[PET-OMAD-S (machine-learned potential)] B2 cesium bromide, at 4 GPa: V/N = 32.2 Å³ per atom
[DFT (LDA)] monoclinic C₂I₂SrZr in Cm, no. 8, +1.6% biaxial strain in the (001) plane: V/N = 23.6 Å³ per atom
[r²SCAN+rVV10] hexagonal molybdenum ditelluride, at 1.5 GPa: V/N = 24.8 Å³ per atom; vs expt.: MoTe2 (P63/mmc) at ambient pressure: volume 24.96 Å³/atom (diffraction)
[DFT-r2SCAN] orthorhombic CdS₂Te₂Zn₃ in Cmm2, no. 35, +1% biaxial strain in the (010) plane: V/N = 25.6 Å³ per atom
[PET-OMat-S+D3(BJ) (machine-learned potential)] monoclinic Mo₂S₇SeW₂ in Cm, no. 8: V/N = 17.8 Å³ per atom
[DFT-PBE] tetragonal HfNbO₆Sr₂ in P4/mmm, no. 123, +2.25% uniaxial strain along [110]: V/N = 14.0 Å³ per atom
[DFT-PBEsol] monoclinic GeO₆Si₂ in C2, no. 5, -2% biaxial strain in the (001) plane: V/N = 12.7 Å³ per atom
[DFT-r2SCAN] cubic MoNb in Pm3̄m, no. 221: V/N = 16.9 Å³ per atom
[RPBE] trigonal GaIn₂Sb₃ in P3m1, no. 156: V/N = 36.0 Å³ per atom
[MACE-MPA-0+D3(BJ) (machine-learned potential)] tetragonal Hf₂O₈TiZr in P4̄2m, no. 111: V/N = 10.9 Å³ per atom
[PET-MAD-S 1.6 (machine-learned potential)] rhombohedral C₂TaW in R3̄m, no. 166: V/N = 10.7 Å³ per atom
[DFT-PBE] rhombohedral Cd₂GeO₆Sn in R3, no. 146, +1.6% biaxial strain in the (0001) plane: V/N = 13.0 Å³ per atom
[DFT (LDA)] trigonal AsGa₃P₂ in P3m1, no. 156: V/N = 20.4 Å³ per atom
[PET-OMat-S (machine-learned potential)] tetragonal HfMoN₂ in P4/mmm, no. 123: V/N = 11.0 Å³ per atom
[SevenNet-l3i5+D3(BJ) (machine-learned potential)] monoclinic InN₄Sc₃ in C2/m, no. 12, +0.8% biaxial strain in the (100) plane: V/N = 11.7 Å³ per atom
[r²SCAN+D3(BJ)] tetragonal Cl₄PbSr in P4/nmm, no. 129: V/N = 27.1 Å³ per atom
[rigid-ion Morse (force field)] tetragonal BST50 in P4/mmm, no. 123, -1.5% biaxial strain in the (110) plane: V/N = 12.2 Å³ per atom
[DFT-PBEsol] trigonal Al₂As₆Ga₃In in P3m1, no. 156, +0.5% biaxial strain in the (11-20) plane: V/N = 23.8 Å³ per atom
[PBE+U] monoclinic BiMn₇O₁₂ in Cm, no. 8: V/N = 10.9 Å³ per atom
[DFT-PBEsol] tetragonal NbO₆SnSr₂ in P4/mmm, no. 123: V/N = 13.4 Å³ per atom
[DFT-PBEsol] MgSnO3 in R-3, R-3 order with 62% unlike pairs: V/N = 11.6 Å³ per atom
[MACE-MPA-0 (machine-learned potential)] monoclinic MgS₂Zn in Cm, no. 8: V/N = 21.7 Å³ per atom
[PET-OMat-S (machine-learned potential)] rhombohedral octalithium stannate in R3̄, no. 148, +2% biaxial strain in the (10-10) plane: V/N = 9.3 Å³ per atom; vs expt.: unstrained Li8SnO6 (R-3): volume 8.77 Å³/atom (diffraction)
[DFT (LDA)] wurtzite aluminum phosphide in P6₃mc, no. 186: V/N = 20.0 Å³ per atom
[DFT (LDA)] Li2TaBiN4 in C2/m: V/N = 11.2 Å³ per atom
[r²SCAN+D4] BiSbSe3 in R3m: V/N = 28.3 Å³ per atom
[PET-OMat-S (machine-learned potential)] tetragonal Al₃NiRu in I4mm, no. 107, at 5 GPa: V/N = 12.9 Å³ per atom
[GFN1-xTB (tight binding)] Al4P3As in Cm: V/N = 21.4 Å³ per atom
[DFT-PBE] TiBrCl in P4/nmm: V/N = 22.6 Å³ per atom
[rigid-ion Morse (force field)] TiGeO4 in F-43m, at 1.5 GPa: V/N = 21.7 Å³ per atom
[PET-MAD-S 1.6 (machine-learned potential)] Ga2ScB3N6 in P3m1: V/N = 9.1 Å³ per atom
[MACE-MPA-0 (machine-learned potential)] B2 nickel monoaluminide, -1% biaxial strain in the (001) plane: V/N = 11.9 Å³ per atom; vs expt.: unstrained NiAl (Pm-3m): volume 11.96 Å³/atom (diffraction)